Simulation summary

At the BLYP+D3(BJ) level, alpha-PbO2 [Pbcn] (remark: doubtful: it relaxed to a cell whose proportions differ from the given one's by over 8%) shows an E_f of -1.00 eV/atom. As measured, it has a formation enthalpy of -265.77 kJ/mol (α, orthorhombic, 298 K). According to PBEsol, Ru incorporated on the Ta sublattice (site 1 of 3) in Ta3Zr2HfN6 [P3m1] (1 in 12) has an energy of substitution of 3.97 eV. According to r2SCAN, a (110)-oriented film of ZnBa (about 11 Å thick) has a work function φ of 2.44 eV. According to r2SCAN, the (10-10) face of Sn3Au2 [R-3c] (8.4 Å film) has a surface energy of 0.47 J/m^2. According to r2SCAN+D3(BJ), a sheet of PdP2S6 [C2] (2 layers) has an ionization energy of 6.39 eV. According to PET-OMat-S (machine-learned potential), ScRh3 [Pm-3m] has an E_f of -0.60 eV/atom. As measured, it has a formation enthalpy of -207 kJ/mol (give or take 0.015, by direct synthesis calorimetry). At the r2SCAN level, the (100) face of Cu8BaP4 [P-1] (5.0 Å film) shows an average nearest-neighbor distance of 2.375 angstrom, a slab thickness between the outermost nuclei of 4.520 angstrom and a minimum distance between any two atoms of 2.251 angstrom. According to PET-OMAD-S (machine-learned potential), AlAg2SrSe4 [I222] has a bulk modulus of 49 GPa. According to r2SCAN+SOC, Mo substituting for V in ZrV2B2 [I4/mmm] (1 in 10) has a N(E) within ~0.4 eV of E_F of 0.443 states/eV per atom. At the MACE-MPA-0 (machine-learned potential) level, Ge incorporated on the Al sublattice (6-fold site) in Al7Cu2Sc3 [C2/m] (1 in 21) shows an energy of substitution of 0.24 eV. At the PBEsol level, PdPtGe2 [Pmn21] shows a bulk modulus of 155 GPa. According to PET-MAD-S 1.6 (machine-learned potential), GaIn3Zn4Ag4 [P3m1] has a bulk modulus of 66 GPa. According to PBEsol, ZnPd2Y3 [P-3m1] has a calculated bandgap of 0.00 eV. At the r2SCAN+SOC level, CuRhHf4 [P4/mmm] shows a N(E) within ~0.4 eV of E_F of 0.650 states/eV per atom. According to HSE06, a (111) film of Ag3ZnIn8 (about 11 Å thick, with Ga for the outermost In) (remark: doubtful) has a work function φ of 4.08 eV. At the r2SCAN level, Pb incorporated on the Ga sublattice in Al3GaP2Sb2 [Amm2] (1 in 4) shows an energy of substitution of 1.42 eV. According to PBEsol, RbCl2F [P4/mmm] (remark: doubtful) has a m_h* (harmonic average over directions) of 2.269 m_0. At the r2SCAN level, P substituting for O in MoOCl3 [C2] (1 in 6) (remark: doubtful: it includes the strain energy of another functional's geometry) shows an energy of substitution of 4.27 eV. At the r2SCAN level, the (11-20) face of Ni2CoRu [R-3m] (6.3 Å film) shows a net spin moment of 0.98 μB/atom. At the PBEsol level, a neutral vacancy on the Ti sublattice in Sn2Ti6O [P-3m1] (27-atom cell) shows a N(E) within ~0.4 eV of E_F of 1.027 states/eV per atom. According to PET-MAD-S 1.6 (machine-learned potential), Zn2AgCuRb2S4 [C2/m] has an E_f of -0.94 eV/atom. At the PBEsol level, the (11-20) face of Cu2Ni7 [P-31m] (8.5 Å film) shows a net spin moment of 0.45 μB/atom. At the PBEsol level, Au3RhHf2 [P4mm] shows a N(E) within ~0.4 eV of E_F of 0.447 states/eV per atom. At the r2SCAN+D3(BJ) level, I incorporated on the Te sublattice (site 1 of 4) in Te2Br (ditellurium bromide) [Pnma] (1 in 32) shows a unit-cell parameter b of 4.033 angstrom, a length of lattice vector c of 13.14 angstrom and a lattice volume change on a per-atom basis of 0.548 %.